DFT results

poitevinite (CuSO4·H2O)
functional: r²SCAN
mean on-site force constant Φ_ii of Cu: 205 N/m
mean on-site force constant Φ_ii of H: 258 N/m
mean on-site force constant Φ_ii of S: 1196 N/m
mean on-site force constant Φ_ii of O: 408 N/m

tetragonal SrCuSeF (P4/nmm)
functional: r²SCAN + spin-orbit coupling
undoped electrical conductivity over relaxation time at 900 K: 0.00018 ×10¹⁸ per Ω m s

tetragonal Li3CuO3 (P4_2/mnm), free carriers (electrons)
functional: HSE06 + spin-orbit coupling
Seebeck coefficient at 600 K and a carrier concentration of 1e+18 cm⁻³: -728 uV/K
Seebeck coefficient at 600 K and a carrier concentration of 1e+19 cm⁻³: -530 uV/K
Seebeck coefficient at 600 K and a carrier concentration of 1e+20 cm⁻³: -334 uV/K
Seebeck coefficient at 600 K and a carrier concentration of 1e+21 cm⁻³: -151 uV/K

hexagonal V3S4 (P6_3/m), at 300 K
functional: r²SCAN
phonon frequency at 50% of cumulative κ_lat (grain size 100 nm): 82 cm-1
phonon frequency at 90% of cumulative κ_lat (grain size 100 nm): 136 cm-1

rhombohedral CdS (R3m), holes
functional: HSE06 + spin-orbit coupling
Seebeck coefficient at 600 K and a carrier concentration of 1e+18 cm⁻³: 671 uV/K
Seebeck coefficient at 600 K and a carrier concentration of 1e+19 cm⁻³: 474 uV/K
Seebeck coefficient at 600 K and a carrier concentration of 1e+20 cm⁻³: 280 uV/K
Seebeck coefficient at 600 K and a carrier concentration of 1e+21 cm⁻³: 112 uV/K

orthorhombic Se (C222_1)
functional: HSE06
ε_∞: 7.07
index of refraction (n): 2.66
Δn: 0.527
optical reflectivity at photon energies below E_g: 0.206
high-frequency polarizability α_∞: 4.67 Å³ per formula unit
measured: Se (amorphous): refractive index 2.92 (at 589 nm, 298 K); Se (trigonal, P3121): size of the birefringence 1.04; Se (α-monoclinic, P21/c): electronic permittivity 6.1

NaIO2F2 (Cmcm)
functional: r²SCAN
atomic volume: 16 Å3/atom
measured: volume 15.43 Å³/atom (293 K, diffraction)

cubic Na4Al3Si3O12Cl (P-43n), at 600 K
functional: r²SCAN
median free path ℓ of the phonons that carry heat: 41 nm
median group speed of heat-conducting phonon modes: 3.2 km/s
median relaxation time of heat-carrying phonons: 8.0 ps

monoclinic GaAlO3 (C2/m), holes
functional: r²SCAN + spin-orbit coupling
maximum PF/τ at 300 K: 18 ×10¹⁰ W/(m K² s)
maximum PF/τ at 600 K: 34 ×10¹⁰ W/(m K² s)
maximum PF/τ at 900 K: 39 ×10¹⁰ W/(m K² s)

tetragonal PtZn3 (I4/mmm)
functional: r²SCAN
Eliashberg coupling constant λ: 0.37
relative contribution of the three lowest phonon branches to λ: 64 %
superconducting T_c: 0.10 K
T_c^aniso: 0.18 K
superconducting transition temperature from the McMillan formula: 0.12 K
superconducting transition temperature from the Allen–Dynes formula: 0.12 K

CaAuAs (P63/mmc)
functional: r²SCAN + spin-orbit coupling
remark: The undoped crystal's own electrons and holes change the coefficient by 10 μV/K or more up to 10²⁰ per cm³ at 300 K, up to 10²⁰ at 600 K and up to 10²⁰ at 900 K, and the second set's often at heavier doping and lower temperature too. Those values hang on the overlap, and on giving electrons and holes the same relaxation time. r2SCAN can close a real gap
intrinsic Seebeck coefficient along the a axis at 300 K: 30 uV/K
intrinsic Seebeck coefficient along the a axis at 600 K: 17 uV/K
intrinsic Seebeck coefficient along the a axis at 900 K: 5 uV/K
c-axis Seebeck coefficient α_c (undoped, T = 300 K): 14 uV/K
c-axis Seebeck coefficient α_c (undoped, T = 600 K): 26 uV/K
c-axis Seebeck coefficient α_c (undoped, T = 900 K): 14 uV/K

ErTaO4 (P2/c)
functional: r²SCAN
wavenumber shift per unit pressure of the highest-lying mode: 3.0 cm-1/GPa
Grueneisen coefficient of the highest-lying vibrational mode: 0.58
minimum Grüneisen coefficient of vibrational modes with wavenumbers of at least 50 cm-1: -1.43
B_0: 155 GPa

rhombohedral InTi3Se6 (R-3)
functional: r²SCAN
plasma frequency along the a axis: 2.6 eV
Drude plasma energy ħω_p in the c direction: 0.66 eV

hexagonal Ga5O7(OH) (P6_3mc)
functional: r²SCAN
largest longitudinal component of the piezoelectric stress tensor in any direction: 0.42 C/m2
maximum longitudinal piezoelectric strain coefficient: 2.9 pC/N
highest piezoelectric d constant for shear deformation: 7.2 pC/N
hydrostatic piezoelectric strain coefficient (magnitude): 0.9 pC/N
longitudinal g_max: 28.4 mV m/N
highest electromechanical coupling constant K² (thickness mode): 0.6 %

beta-TeI (C2/m), holes
functional: r²SCAN + spin-orbit coupling
remark: The undoped crystal's own electrons and holes change the coefficient by 10 μV/K or more up to 10¹⁸ per cm³ at 600 K and up to 10¹⁹ at 900 K, and the second set's often at heavier doping and lower temperature too. Those values, of which some even have their sign reversed, hang on the gap, and on giving electrons and holes the same relaxation time. r2SCAN usually makes a gap too narrow. HSE06 gives these bands a gap of 1.11 eV
Seebeck coefficient at 900 K and a carrier concentration of 1e+18 cm⁻³: -227 uV/K
Seebeck coefficient at 900 K and a carrier concentration of 1e+19 cm⁻³: 343 uV/K
Seebeck coefficient at 900 K and a carrier concentration of 1e+20 cm⁻³: 331 uV/K
Seebeck coefficient at 900 K and a carrier concentration of 1e+21 cm⁻³: 147 uV/K

cubic CsPbCl3, holes
functional: r²SCAN + spin-orbit coupling
Seebeck coefficient at 300 K and a carrier concentration of 1e+18 cm⁻³: 269 uV/K
Seebeck coefficient at 300 K and a carrier concentration of 1e+19 cm⁻³: 105 uV/K
Seebeck coefficient at 300 K and a carrier concentration of 1e+20 cm⁻³: 31 uV/K

tetragonal MgCdZn2S4 (I-42m), holes
functional: HSE06 + spin-orbit coupling
(PF/τ)_max (300 K, abs(S) ≥ 100 μV/K): 18 ×10¹⁰ W/(m K² s)

cobaltite (CoAsS)
functional: r²SCAN
first-neighbor distance r(Co–S): 2.28 Å
first-neighbor distance r(As–S): 2.29 Å

hexagonal AgCuFe2O4 (P-6m2)
functional: r²SCAN+U
remark: without LO-TO splitting
highest phonon wavenumber at q = 0 (without LO–TO splitting): 707 cm-1

orthorhombic Ba4GeSiS8 (Pmc2_1)
functional: r²SCAN+rVV10 and r²SCAN
remark: signs depend on the cell's orientation
piezo constant e15: -0.01 C/m2
piezo constant e24: 0.06 C/m2
piezo constant e31: 0.01 C/m2
piezo constant e32: -0.04 C/m2
piezo constant e33: 0.04 C/m2

monoclinic Y7ScO12 (C2/c)
functional: r²SCAN
average linear thermal expansion coefficient at 300 K: 6.9 ppm/°C
average linear CTE (300–1000 K): 8.1 ppm/°C
full-QHA average linear expansion coefficient α at 300 K: 7.1 ppm/°C
thermodynamic Gruneisen parameter (300 K): 1.34
thermal pressure coefficient at 300 K: 3.1 MPa/K
zero-point lattice expansion ΔV/V: 0.64 % of volume

elpasolite Cs2NaSmCl6
functional: r²SCAN+rVV10
remark: 4f levels left out
calculated VBM–CBM gap: 5.5 eV
measured: Cs2NaSmCl6 (Fm-3m): optical gap 4.71 eV (nanostructure, UV-vis absorption)

TaO (Pm-3m)
functional: r²SCAN
one-dimensional r.m.s. amplitude of vibration of tantalum atoms at 0 K: 0.027 Å
one-dimensional r.m.s. amplitude of vibration of oxygen atoms at 0 K: 0.051 Å

CdCl2-type NiO2, at 300 K
functional: r²SCAN+U+rVV10
a-axis lattice thermal conductivity of a single 100 nm grain: 140 W/m·K
lattice thermal conductivity along the b axis within a single 100 nm grain: 140 W/m·K
κ_L along c in a single 100 nm grain: 2.3 W/m·K

monoclinic Na2Sb2(C2O4)F6 (C2/c)
functional: r²SCAN
ω_max: 1678 cm-1
maximum ω_LO(Γ): 1678 cm-1
centroid of the phonon DOS: 390 cm-1
Debye temperature from the first moment of the phonon density of states: 749 K
maximum phonon gap width Δω_max: 435 cm-1
zero-point energy (ZPE): 72.6 meV atom⁻¹

perovskite KZnF3 (Pm-3m)
functional: r²SCAN
largest ω_LO among the polar modes: 497 cm-1

monoclinic Y2Au5F21 (P2/c)
functional: r²SCAN
wavenumber ν̃ of the most intense IR line: 569 cm-1
I_IR of the strongest band: 886 km/mol
infrared intensity sum: 6722 km/mol
largest ω_LO among the polar modes: 659 cm-1

SrTb2O4 (Pnma)
functional: r²SCAN
ω_max: 623 cm-1
maximum ω_LO(Γ): 623 cm-1
centroid of the phonon DOS: 274 cm-1
Debye temperature from the first moment of the phonon density of states: 525 K
maximum phonon gap width Δω_max: 41 cm-1
zero-point energy (ZPE): 50.9 meV atom⁻¹

monoclinic ZrTe5 (Cm), holes
functional: r²SCAN + spin-orbit coupling
remark: The undoped crystal's own electrons and holes change the coefficient by 10 μV/K or more up to 10¹⁸ per cm³ at 300 K, up to 10¹⁹ at 600 K and up to 10²⁰ at 900 K, and the second set's often at heavier doping and lower temperature too. Those values hang on the gap, and on giving electrons and holes the same relaxation time. r2SCAN usually makes a gap too narrow. HSE06 gives these bands a gap of 0.29 eV
Seebeck coefficient at 300 K and a carrier concentration of 1e+18 cm⁻³: 407 uV/K
Seebeck coefficient at 300 K and a carrier concentration of 1e+19 cm⁻³: 252 uV/K
Seebeck coefficient at 300 K and a carrier concentration of 1e+20 cm⁻³: 93 uV/K
Seebeck coefficient at 300 K and a carrier concentration of 1e+21 cm⁻³: 26 uV/K

orthorhombic Ba2PO3N (Pnma), at 300 K
functional: r²SCAN
phonon frequency at 50% of cumulative κ_lat (grain size 100 nm): 49 cm-1
phonon frequency at 90% of cumulative κ_lat (grain size 100 nm): 253 cm-1

orthorhombic ordered W0.5Mo0.5Se2 (Cmm2)
functional: r²SCAN + spin-orbit coupling
remark: The undoped crystal's own electrons and holes change the coefficient by 10 μV/K or more up to 10¹⁸ per cm³ at 900 K, and the second set's often at heavier doping and lower temperature too. Those values hang on the gap, and on giving electrons and holes the same relaxation time. r2SCAN usually makes a gap too narrow. HSE06 gives these bands a gap of 1.43 eV
intrinsic Seebeck coefficient at 600 K: -125 uV/K
intrinsic Seebeck coefficient at 900 K: -71 uV/K

MgZnSe2 (Pmn21)
functional: r²SCAN and r²SCAN+rVV10
remark: signs depend on the cell's orientation
linear electrooptic coefficient r33 (ionic term): -0.33 pm/V
linear electrooptic coefficient r13 (ionic term): -0.06 pm/V
linear electrooptic coefficient r51 (ionic term): -0.05 pm/V
linear electrooptic coefficient r23 (ionic term): 0.09 pm/V
linear electrooptic coefficient r42 (ionic term): 0.07 pm/V